{"formula": "Ca3GaO", "sg": "Pm-3m", "case": "In substituting for Ga, 1 in 8", "xc": "r²SCAN", "lattice parameter along the a axis [Å]": 4.786, "average nearest-neighbor distance at the 12-coordinate dopant site [Å]": 3.410, "lattice volume change on a per-atom basis [%]": 0.727}
{"formula": "Ti2GaC MAX phase", "case": "germanium replacing carbon, substituted fraction x = 1/8", "xc": "r²SCAN", "lattice parameter along the a axis [Å]": 3.124, "c [Å]": 13.39, "average nearest-neighbor distance at the 6-coordinate dopant site [Å]": 2.341, "lattice volume change on a per-atom basis [%]": 3.932}
{"formula": "CrRh3", "sg": "P63/mmc", "case": "Ni substituting for Cr, 16.7% Ni", "xc": "PBEsol", "lattice parameter along the a axis [Å]": 5.316, "c [Å]": 4.223, "average nearest-neighbor distance at the 12-coordinate dopant site [Å]": 2.642, "lattice volume change on a per-atom basis [%]": -0.147}
{"formula": "Ag5In3", "sg": "P3m1", "case": "nickel replacing silver (site 3 of 5), substituted fraction x = 1/20", "xc": "r²SCAN", "lattice parameter along the a axis [Å]": 3.110, "c [Å]": 19.00, "average nearest-neighbor distance at the 12-coordinate dopant site [Å]": 2.913, "lattice volume change on a per-atom basis [%]": -0.768}
{"formula": "MoFe2B4", "sg": "Immm", "xc": "PBEsol", "lattice parameter along the a axis [Å]": 2.963, "lattice constant b [Å]": 3.069, "c [Å]": 12.52, "crystallographic density Dx [g/cm3]": 7.316, "average nearest-neighbor distance [Å]": 1.934, "minimum atomic pair distance r_min [Å]": 1.780, "observed": "a = 2.984, b = 3.128, c = 12.7 Å (diffraction, on the paper's own axes)"}
{"formula": "V5Al3", "sg": "C2/m", "case": "Mo substituting for V (next to 4 Al and 8 V), 1 in 20", "xc": "r²SCAN", "lattice parameter along the a axis [Å]": 5.208, "lattice constant b [Å]": 5.208, "c [Å]": 8.645, "average nearest-neighbor distance at the 12-coordinate dopant site [Å]": 2.739, "lattice volume change on a per-atom basis [%]": 0.487}
{"formula": "WC-type ZrTe", "case": "chlorine replacing tellurium, substituted fraction x = 1/18", "xc": "r²SCAN", "lattice parameter along the a axis [Å]": 3.791, "c [Å]": 3.859, "average nearest-neighbor distance at the 6-coordinate dopant site [Å]": 2.881, "lattice volume change on a per-atom basis [%]": -1.003}
{"formula": "Ag4CdGe2S7", "sg": "Cc", "case": "chlorine replacing sulfur (site 6 of 7), substituted fraction x = 1/14", "xc": "HSE06", "lattice parameter along the a axis [Å]": 17.66, "lattice constant b [Å]": 6.966, "c [Å]": 10.73, "average nearest-neighbor distance at the 4-coordinate dopant site [Å]": 2.781, "lattice volume change on a per-atom basis [%]": 1.922}
{"formula": "Y2Pd3AgAl4", "sg": "C222", "case": "gold replacing palladium (4-fold site), substituted fraction x = 1/9", "xc": "r²SCAN", "lattice parameter along the a axis [Å]": 5.933, "lattice constant b [Å]": 5.971, "c [Å]": 10.62, "average nearest-neighbor distance at the 4-coordinate dopant site [Å]": 2.614, "lattice volume change on a per-atom basis [%]": 0.533}
{"formula": "LaSc3Al8", "sg": "Cm", "case": "Mg substituting for Sc (next to 12 Al, 3 La and 1 Sc), 1 in 9", "xc": "r²SCAN", "lattice parameter along the a axis [Å]": 9.423, "lattice constant b [Å]": 5.440, "c [Å]": 9.543, "average nearest-neighbor distance at the 16-coordinate dopant site [Å]": 3.303, "lattice volume change on a per-atom basis [%]": 0.347}
{"formula": "VNiGe", "sg": "P21/m", "xc": "r²SCAN", "lattice parameter along the a axis [Å]": 2.762, "lattice constant b [Å]": 4.045, "c [Å]": 6.776, "crystallographic density Dx [g/cm3]": 8.041, "average nearest-neighbor distance [Å]": 2.417, "cell angle beta (conventional cell) [degrees]": 96.00}
{"formula": "AlBNP", "sg": "P3m1", "xc": "r²SCAN", "lattice parameter along the a axis [Å]": 3.157, "c [Å]": 5.305, "crystallographic density Dx [g/cm3]": 3.001, "average nearest-neighbor distance [Å]": 1.772, "mean P–neighbor distance (3 nearest neighbors) [Å]": 1.973}
{"formula": "Pd3Pb2Te2", "sg": "Pmmn", "case": "Pt substituting for Pd (9-fold site), 1 in 12", "xc": "r²SCAN", "lattice parameter along the a axis [Å]": 6.007, "lattice constant b [Å]": 8.650, "c [Å]": 6.623, "average nearest-neighbor distance at the 9-coordinate dopant site [Å]": 2.868, "lattice volume change on a per-atom basis [%]": 0.425}
{"formula": "AsNbO4", "sg": "P-1", "xc": "r2SCAN+D3(BJ)", "lattice parameter along the a axis [Å]": 5.118, "lattice constant b [Å]": 5.119, "c [Å]": 6.770}
{"formula": "chalcopyrite CdGeAs2", "sg": "I-42d", "case": "V substituting for Ge, 1 in 8", "xc": "r²SCAN", "lattice parameter along the a axis [Å]": 5.976, "c [Å]": 11.31, "average nearest-neighbor distance at the 4-coordinate dopant site [Å]": 2.399, "lattice volume change on a per-atom basis [%]": -0.240}
{"formula": "La2FeZnC", "sg": "P4/mmm", "case": "nickel replacing zinc, substituted fraction x = 1/6", "xc": "r²SCAN", "remark": "doubtful: the cells may be in different spin or electronic states, so their differences needn't come from the stated change", "lattice parameter along the a axis [Å]": 5.363, "c [Å]": 3.689, "average nearest-neighbor distance at the 8-coordinate dopant site [Å]": 3.192, "lattice volume change on a per-atom basis [%]": 1.550}
{"formula": "Sc5CCl8", "sg": "C2/m", "case": "iodine replacing chlorine (site 2 of 4), substituted fraction x = 1/16", "xc": "r²SCAN", "lattice parameter along the a axis [Å]": 18.42, "lattice constant b [Å]": 3.557, "c [Å]": 12.22, "average nearest-neighbor distance at the 3-coordinate dopant site [Å]": 2.856, "lattice volume change on a per-atom basis [%]": 3.090}
{"formula": "purple plague (AuAl2)", "sg": "Fm-3m", "xc": "r²SCAN", "lattice parameter along the a axis [Å]": 6.005, "observed": "a = 5.99 Å (C1 (fluorite or antifluorite type))"}
{"formula": "Sr3CoRuO6", "sg": "R-3c", "xc": "r²SCAN", "lattice parameter along the a axis [Å]": 9.638, "c [Å]": 10.97}
{"formula": "V3Te2", "sg": "I4/mmm", "case": "selenium replacing tellurium, substituted fraction x = 1/10", "xc": "r2SCAN+D3(BJ)", "lattice parameter along the a axis [Å]": 3.255, "c [Å]": 17.65, "average nearest-neighbor distance at the 5-coordinate dopant site [Å]": 2.568, "lattice volume change on a per-atom basis [%]": -1.167}
{"formula": "Rh2Al3", "sg": "P-3m1", "xc": "r²SCAN", "lattice parameter along the a axis [Å]": 4.160, "c [Å]": 5.094}
{"formula": "Cs2TeI6", "sg": "Fm-3m", "xc": "r²SCAN", "lattice parameter along the a axis [Å]": 11.90, "observed": "a = 11.72 Å (cubic)"}
{"formula": "SrAlNbO5", "sg": "C2/c", "xc": "r²SCAN", "lattice parameter along the a axis [Å]": 6.872, "lattice constant b [Å]": 9.131, "c [Å]": 7.438}
{"formula": "AlSb", "case": "niobium replacing aluminum, substituted fraction x = 1/16", "xc": "r²SCAN", "lattice parameter along the a axis [Å]": 6.196, "average nearest-neighbor distance at the 4-coordinate dopant site [Å]": 2.760, "lattice volume change on a per-atom basis [%]": 0.928}
{"formula": "V2Se3", "sg": "P-1", "xc": "r²SCAN", "remark": "not the ground state", "lattice parameter along the a axis [Å]": 6.862, "lattice constant b [Å]": 7.208, "c [Å]": 8.694, "crystallographic density Dx [g/cm3]": 5.585, "average nearest-neighbor distance [Å]": 2.505, "minimum atomic pair distance r_min [Å]": 2.430}
{"formula": "Ca6SeTe5", "sg": "C2/m", "xc": "r²SCAN", "lattice parameter along the a axis [Å]": 7.741, "lattice constant b [Å]": 13.40, "c [Å]": 7.736, "crystallographic density Dx [g/cm3]": 4.203, "average nearest-neighbor distance [Å]": 3.102, "cell angle beta (conventional cell) [degrees]": 109.5}
{"formula": "TaTi5O12", "sg": "C2/m", "case": "N substituting for O (site 2 of 5), 1 in 24", "xc": "r²SCAN", "lattice parameter along the a axis [Å]": 8.847, "lattice constant b [Å]": 6.574, "c [Å]": 7.189, "average nearest-neighbor distance at the 3-coordinate dopant site [Å]": 1.918, "lattice volume change on a per-atom basis [%]": 0.099}
{"formula": "rhombohedral Ni3C", "case": "iridium replacing nickel, substituted fraction x = 1/24", "xc": "r²SCAN", "lattice parameter along the a axis [Å]": 4.568, "c [Å]": 12.91, "average nearest-neighbor distance at the 2-coordinate dopant site [Å]": 1.955, "lattice volume change on a per-atom basis [%]": 1.592}
{"formula": "MnCo2CSn", "sg": "P4/mmm", "case": "nickel replacing cobalt, substituted fraction x = 1/12", "xc": "PBEsol", "remark": "doubtful", "lattice parameter along the a axis [Å]": 3.804, "c [Å]": 3.810, "average nearest-neighbor distance at the 2-coordinate dopant site [Å]": 1.909, "lattice volume change on a per-atom basis [%]": 0.194}
{"formula": "Ti2PS2", "sg": "R-3m", "xc": "r2SCAN+D3(BJ)", "lattice parameter along the a axis [Å]": 3.435, "c [Å]": 25.71, "crystallographic density Dx [g/cm3]": 3.618, "average nearest-neighbor distance [Å]": 2.428, "average interlayer spacing [Å]": 8.570}
{"formula": "GaBNP", "case": "zinc replacing gallium in a sheet, substituted fraction x = 1/8", "xc": "r²SCAN", "lattice parameter along the a axis [Å]": 3.220, "lattice constant b [Å]": 5.645, "thickness excluding van der Waals radii [Å]": 3.707, "average nearest-neighbor distance at the 2-coordinate dopant site [Å]": 1.908, "relative change in area per atom [%]": -0.354}
{"formula": "La2Se3", "sg": "P2_1/m", "case": "tellurium replacing selenium (4-fold site), substituted fraction x = 1/24", "xc": "HSE06", "lattice parameter along the a axis [Å]": 8.417, "lattice constant b [Å]": 4.275, "c [Å]": 8.529, "average nearest-neighbor distance at the 4-coordinate dopant site [Å]": 3.169, "lattice volume change on a per-atom basis [%]": 0.762}